DFT results

[r²SCAN] HfZr2C [Cm]: volume = 18.4 Å³ per atom
[r²SCAN] CoPaO4 [I41/amd]: largest atomic moment = 2.75 μB, magnetisation = 0.00 T, lead of parallel spins over the best other order = -32.8 meV per magnetic atom
[r²SCAN] perovskite SrCoO3: largest atomic moment = 2.28 μB, magnetisation = 0.64 T, size of the spin polarisation at Fermi level = 62 %, lead of parallel spins over the best other order = 34.8 meV per magnetic atom [expt.: ordered moment 2.1 μB (cubic perovskite, polycrystal, for Co, electrochemical synthesis), saturation moment per atom 0.5 μB (cubic perovskite)]
[r²SCAN] InZr3N5 [Cm]: density = 6.28 g/cm³, energy above competing phases = 85 meV/atom, cohesive energy = 6.17 eV/atom
[r²SCAN+rVV10] α-BeO, (21-30) facet: surface energy = 1.85 J/m²
[r²SCAN+D4] CdGaBiSe [P3m1]: bulk modulus = 47 GPa
[r²SCAN] BaMnSbSe4 [C2]: largest atomic moment = 4.25 μB, magnetisation = 0.00 T, lead of parallel spins over the best other order = -19 meV per magnetic atom
[r²SCAN] W2MnB2 [P4/mbm], (201) surface: work function = 4.75 eV
[r²SCAN] Fe2GeSi [P21]: net magnetic moment = 0.00 μB per atom [expt.: FeSi0.5Ge0.5 (alloy, P213): saturation moment per atom 0.1 μB (polycrystal, spontaneous moment)]
[r²SCAN] AuInHfO5 [P212121]: net magnetic moment = 0.00 μB per atom
[r²SCAN] ScRhCu2 [P21/m]: volume = 14.1 Å³ per atom
[r²SCAN] AlSbO4 [P-421m]: volume = 10.2 Å³ per atom
[r²SCAN+rVV10] Li2C2O4·10H2O [P-1]: formation energy = -1.19 eV per atom
[the learned potential PET-MAD, at its own relaxed structure and not DFT's] SiTe3 [C2]: volume in a learned potential, at its own relaxed structure = 39.51 Å³ per atom, formation energy in a learned potential, at its own relaxed structures = -0.051 eV per atom, energy above rivals in a learned potential, at its own relaxed structures = 45 meV per atom
[TASK] BeP2S6 [I-42d]: calculated excess of the least direct gap over the band gap in TASK = 0.01 eV
[r²SCAN] GaTi3N4 [I4/mmm]: formation energy = -1.41 eV per atom
[r²SCAN] Mn2Fe2Rh2AlB2 [Cmmm]: net magnetic moment = 1.26 μB per atom
[r²SCAN+rVV10] InAl4As5 [I-4]: density = 4.19 g/cm³, energy above competing phases = 1 meV/atom, cohesive energy = 3.85 eV/atom
[r²SCAN] Mg5SeS4 [I4/mmm], (112) facet: surface energy = 0.52 J/m²
[r²SCAN] Y3AlH4 [P4/mmm], (101) facet: work function = 3.29 eV
[r²SCAN] CoBe2H5 [I4]: volume = 5.8 Å³ per atom
[r²SCAN+rVV10] Ni2Sc2Te5 [C2/m]: volume = 25.9 Å³ per atom
[r²SCAN] Zr4V3CrAs4 [P21/m], (110) facet: surface energy = 1.93 J/m²
[r²SCAN+U] MgTi3O4 [P-1]: formation energy = -2.69 eV per atom